First-principles data

Substitutional Zn on the Bi site in Ba2BiTaO6 [R-3, #148] (on 1 of 4 sublattice sites) was studied in r2SCAN meta-GGA (remark: doubtful), where its total spin moment per cell equals 0.407 μ_B and its largest local spin magnetic moment μ_spin equals 0.021 μ_B.
Within r2SCAN meta-GGA, substitutional Si on the C site in Ti3CN2 [P2_1/m, #11] (on 1 of 4 sublattice sites) is found to have a density of states within about 0.4 eV of the Fermi energy of 0.375 states/eV per atom.
Within HSE06 hybrid DFT, HfTi3C2As2 [P3m1] is found to have a density of states within about 0.4 eV of the Fermi energy of 0.447 states/eV per atom.
Within r2SCAN meta-GGA, a (100) slab of TiVN [P4/nmm, #129] (6.0 Å thick film) is found to have a theoretical bandgap of 0.0 eV.
Within r²SCAN+rVV10, a neutral N vacancy defect (site 1 of 3) in ZrNb2N3 [P-6m2, #187] (48-atom host supercell, chemical potentials taken from the elemental phases) is found to have a formation enthalpy of 3.6 eV.
Within HSE06 hybrid DFT, a (11-20) slab of SrMgAg2Zn2 [P-3m1, #164] (6.8 Å thick film) (remark: doubtful: it includes the strain energy of another functional's geometry) is found to have a surface energy of 0.8 J/m².
A neutral Ga vacancy defect (site 3 of 3) in Y2Pt3ZnGa4 [P-4m2, #115] (supercell size: 30 atoms) was studied in HSE06 hybrid DFT, where its density of states within about 0.4 eV of the Fermi energy equals 0.410 states/eV per atom.
SrZrPI [R3m, #160] was studied in r2SCAN meta-GGA, where its cell volume per atom equals 28 Å3/atom.
ScGe2 [Fddd, #70] was studied in DFT (PBEsol), where its density of states within about 0.4 eV of the Fermi energy equals 0.420 states/eV per atom.
Within SOGGA, ordered Mg0.5Cd0.5Te0.25S0.75 [Cm, #8] (remark: doubtful) is found to have a harmonic average of the effective mass of holes over crystal directions of 0.401 m_e.
Within r2SCAN meta-GGA, a (101) slab of Sc5Ru4In [P4/mmm, #123] (12.6 Å thick film) is found to have a ⟨dNN⟩ of 2.683 angstrom, a z_max − z_min of the slab's atomic positions of 11.69 angstrom and a separation of the closest pair of atoms of 2.518 angstrom.
Within DFT (PBEsol), a (101) slab of U3Si [I4/mcm, #140] (4.8 Å thick film) is found to have a work function of 3.7 eV.
A (10-10) slab of RuCoCu [P-3m1, #164] (4.5 Å thick film) was studied in HSE12 (remark: doubtful: the run may have ended in a false, metastable or unconverged electronic or spin state), where its work function equals 4.3 eV.
Within r2SCAN meta-GGA, Cu3Au-type Pt3In is found to have a formation enthalpy of -0.4 eV atom⁻¹.
RhTeBr [P3m1, #156] was studied in r2SCAN meta-GGA (remark: doubtful), where its harmonic average of the effective mass of holes over crystal directions equals 1.514 m_e.
A (100) slab of Co2Pd2Ni5 [C2/m, #12] (15.4 Å thick film) was studied in MACE-MPA-0 (machine-learned potential), where its surface energy equals 2.7 J/m².
The (11-20) surface of TaAlN2 [P3m1] (9.3 Å film) was studied in HSEsol, where its ionization potential equals 3.5 eV.
Cs2IrCl4IBr [I4mm, #107] was studied in SCAN+rVV10, where its density of states within about 0.4 eV of the Fermi energy equals 0.583 states/eV per atom, its spin polarization ratio near the Fermi energy equals -40.58 % and its largest local spin magnetic moment μ_spin equals 0.571 μ_B.
Na6Np2O7N [Cm, #8] (dopant pair: middle) was studied in r2SCAN meta-GGA, where its total spin moment per cell equals 6 μ_B and its largest local spin magnetic moment μ_spin equals 2.276 μ_B.
A neutral H interstitial defect in MnFeBr4 [R-3m, #166] (supercell size: 24 atoms) was studied in HISS, where its total spin moment per cell equals 35 μ_B and its largest local spin magnetic moment μ_spin equals 4.677 μ_B.
The (100) surface of MoRh4Pt4 [I4/mmm] (8.2 Å film) was studied in HSE06 hybrid DFT, where its density of states within about 0.2 eV of the Fermi energy equals 0.818 states/eV per atom.
When YBiO3 (defective fluorite-type cubic, Fm-3m) is measured, the smallest direct gap is 3.6 eV (film, spectroscopic ellipsometry and optical transmission). The (0001) surface of YBiO3 [R-3] (9.8 Å film) was studied in HSE06 hybrid DFT, where its theoretical minimum vertical band gap equals 3.855 eV.
The (11-20) surface of V4AgGaC2 [P-6m2] (5.8 Å film) was studied in WC (remark: doubtful: it includes the strain energy of another functional's geometry), where its surface energy equals 2.9 J/m².
Within HSE06 hybrid DFT, Li2MgCoF6 [R3] is found to have an a-axis length of 5.074 angstrom, a length of lattice vector c of 13.81 angstrom, a density ρ of 3.414 g/cm3, a ⟨dNN⟩ of 1.934 angstrom and a Li–neighbour distance averaged over the 3 closest atoms of 1.918 angstrom.